Computed values

NiAs-type nickel polonide by LDA -> θ_D from the mean sound velocity 229.2 K
HfZrPtSe6 in Cm by r2SCAN+rVV10 -> mean interlayer distance 6.178 angstrom
MgFeF4 in C2/c by BEEF-vdW -> total magnetic moment per atom 0.67 μB/atom
BaLaFeO4 in I4mm, (1 0 0) slab, 7.5 Å thick film by r²SCAN -> ionisation energy 3.19 eV
Ba3Rh2BiO9 in P-3m1, neutral barium monovacancy (V_Ba) (site 2 of 2), supercell of 30 atoms by GGA-PBEsol (remark: doubtful: the moment doesn't fit the electron count, so bands are partly filled on this k-mesh) -> total spin moment per cell 7.875 μ_B, maximum local spin moment 0.965 μ_B
HfTi2Al2, (100) film, about 7 Å thick (on the ordered crystal's own axes), with Mg for the outermost Al by HSE -> theoretical bandgap 0.00 eV
Cr2Hf2C3 in R3m by rev-vdW-DF2 (remark: doubtful: it includes the strain energy of another functional's geometry) -> formation enthalpy -0.42 eV atom⁻¹
CaZnO2 in P3_121, (10-10) slab, 6.3 Å thick film by EV93 -> ionisation energy 4.21 eV
Y3MnAl3Si2 in P-62m, (10-10) slab, 11.8 Å thick film by r²SCAN (remark: not the ground state) -> total magnetic moment per atom 0.34 μB/atom
Ta5Ru in P4/mmm, (1 1 0) slab, 6.8 Å thick film by HSEsol+SOC (remark: doubtful: it includes the strain energy of another functional's geometry) -> surface energy 3.11 J/m2
Hf8C3N4 in C2/m by r²SCAN -> a-axis length 9.124 angstrom, cell parameter along the b axis 9.150 angstrom, lattice parameter c 6.460 angstrom
Pd4AgSn in C2/m by MS-PBEl -> theoretical bandgap 0.00 eV
CaCu4Zn2, slab cut parallel to the (101) plane, slab thickness of about 8 Å, indexed in the ordered cell, Cu atoms nearest the surface replaced with Ag by HSE -> vacuum work function 4.24 eV
Hf4IrCo3 in R-3m, neutral Co vacancy (site 1 of 2), 32-atom cell, from the pure elements by r²SCAN -> formation enthalpy 1.89 eV
MgYZn4 in P6/mmm, tin on the magnesium site (Sn_Mg), 1 of 6 replaced by vdW-DF -> electronic density of states near the Fermi level (within about 0.4 eV) 0.442 states/eV per atom
Ca5RhPd4 in P4/mmm, (1 1 0) slab, 7.4 Å thick film by SevenNet-0 (machine-learned potential) -> surface energy 0.64 J/m2
Li2MgZnN2 in R3m, (11-20) slab, 5.2 Å thick film by r²SCAN -> surface energy 1.40 J/m2
Co5InAl4 in P4/mmm, (1 0 1) slab, 11.1 Å thick film by HISS (remark: doubtful) -> vacuum work function 4.07 eV
scandium monoselenide in P6_3/mmc, neutral oxygen in an interstitial position (O_i), supercell of 36 atoms by r²SCAN -> electronic density of states near the Fermi level (within about 0.4 eV) 0.557 states/eV per atom
TiMo3STe7 in Pm, neutral molybdenum antisite on the tellurium site (Mo_Te) (site 4 of 7), 24-atom supercell, elemental reference states by PET-OMat-S (machine-learned potential) (remark: doubtful: it includes the strain energy of another functional's geometry) -> formation enthalpy 3.95 eV
Pb5Se2Te3 in I4/mmm by LDA -> theoretical minimum vertical band gap 0.219 eV
Ca2In8Ga in Cmmm, germanium on the indium site (Ge_In) (site 3 of 3), 1 of 24 replaced by N12 -> electronic density of states near the Fermi level (within about 0.4 eV) 0.463 states/eV per atom
Sr3Al2Ge2 in Immm, (0 1 0) slab, 9.6 Å thick film by HSE -> theoretical bandgap 0.00 eV
Y3CBi in P4/mbm, (1 0 0) slab, 6.9 Å thick film by v2-sregTM -> electronic density of states near the Fermi level (within about 0.2 eV) 0.806 states/eV per atom
AgAlS2 in P3m1, Fe substituting for Ag, 1 in 9 by LDA (remark: doubtful) -> theoretical largest energy gap near the Fermi level 1.309 eV; vs expt.: undoped AgAlS2 (I-42d): band gap 3.13 eV (single crystal, room-temperature gap)
Ba2Pt8As in Cm, lanthanum on the barium site (La_Ba), 1 of 6 replaced by PET-MAD-S 1.6 (machine-learned potential) -> substitution energy E_sub -1.65 eV
Au3Ag2BiIn2 in Fmmm by GGA-PBEsol -> average bond length from Bi to its 12 closest atoms 3.175 angstrom
RuIrPd in P3m1, (11-20) slab, 8.1 Å thick film by r2SCAN+SOC -> electronic density of states near the Fermi level (within about 0.2 eV) 1.213 states/eV per atom
germanium monosulfide in P3m1, atomically thin sheet, 5 monolayers by HSE -> theoretical bandgap 0.00 eV; vs expt.: GeS (Pnma): band gap 1.6 eV (nanostructure, 60 layers, absorption edge)
TiV3S8 in Immm by GGA-PBEsol -> formation enthalpy -0.94 eV atom⁻¹
Nb2Fe3Co in P6_3/mmc, zinc on the iron site (Zn_Fe), 1 of 18 replaced by r²SCAN -> electronic density of states near the Fermi level (within about 0.4 eV) 1.000 states/eV per atom, spin polarization near E_F 11.92 %, total spin moment per cell 50.32 μ_B, maximum local spin moment 2.654 μ_B
BaSbAs in P21/m, (010) surface, 8.5 Å film by HSE (remark: doubtful) -> vacuum work function 3.45 eV